Q: What does vdW-DF3-opt2 give for Hf2SnC MAX phase?
A: The bulk modulus B is 147 GPa.
In the lab, it shows a bulk modulus of 169 GPa (MAX phase).

Q: What does DD-RSH-CAM with spin-orbit coupling give for orthorhombic LaScO3 [Pnma] (on the r2SCAN structure)?
A: The computed bandgap energy is 7.2 eV.
Measurements on it find a band gap of 6.0 eV (onset of optical conductivity).

Task: estimate the LAK result for cubic perovskite RbCaF3.
Answer: cell volume per atom 18 Å³/atom
Measurements on RbCaF3 (Pm-3m) find a volume of 17.56 Å³/atom (diffraction).

Task: estimate the DFT-HSE06 result for B20 MnSi.
Answer: spin moment of manganese 3.44 μ_B
In the lab, it shows an ordered moment of 0.4 μB (cubic B20, for Mn, 0 K).

Q: What does G0W0 from HSE06 give for SnP2S6 [R3] (on the r2SCAN+rVV10 structure)?
A: The computed bandgap energy is 2.7 eV.
As measured, it has a band gap of 2.3 eV (layered rhombohedral R3, single crystal, UV-Vis-NIR transmission).

Q: What does vdW-DF2 give for Na2In2GeSe6 [Cc]?
A: The a is 13.288 Å, the length of lattice vector b is 8.300 Å, the c is 13.426 Å and the crystallographic angle β is 109.37 °.

Task: estimate the LAK result for rock-salt LiBr [Fm-3m].
Answer: cell volume per atom 21 Å³/atom
As measured, it has a volume of 20.81 Å³/atom (diffraction).

Task: estimate the revPBE result for inverse spinel NiFe2O4 [Imma] (remark: in the model cell's axes, which needn't be the real crystal's).
Answer: elastic modulus C11 252 GPa, elastic modulus C12 106 GPa, elastic modulus C13 123 GPa, elastic modulus C33 228 GPa, elastic modulus C44 65.5 GPa and elastic modulus C66 49.8 GPa

Task: estimate the revPBE result for AgI [F-43m].
Answer: electronic part of the relative permittivity (ε_el) 4.78
When it is measured, the electronic permittivity is 4.9 (zincblende).

Q: What does rVV10 give for InF3 [R-3c]?
A: The cell volume per atom is 15 Å³/atom.
As measured, InF3 (R-3c) has a volume of 15.19 Å³/atom (diffraction).

Q: What does DFT-r2SCAN give for filled skutterudite CeFe4P12 [Im-3]?
A: The elastic modulus C33 is 375 GPa, the elastic modulus C44 is 140 GPa and the elastic modulus C66 is 140 GPa.

Task: estimate the DFT-r2SCAN result for orthorhombic LaGaO3 [Pnma].
Answer: electronic part of the relative permittivity (ε_el) 4.63